DFT results

CrCu$_5$ (space group No. 65); r2SCAN meta-GGA; net magnetic moment μ: 0.7 μB/atom
hexagonal LiO (space group P63/mmc); MS1; average volume per atom: 8 Å^3/atom; vs lab value: volume 8.37 Å³/atom (diffraction)
Sr2MnO3 (space group C2/c), -2% biaxial strain in the (001) plane; PET-OMat-S (machine-learned potential) (remark: not the ground state); average volume per atom: 16 Å^3/atom
MoPtTi$_2$ (space group No. 123); HSE06 hybrid DFT; average volume per atom: 15 Å^3/atom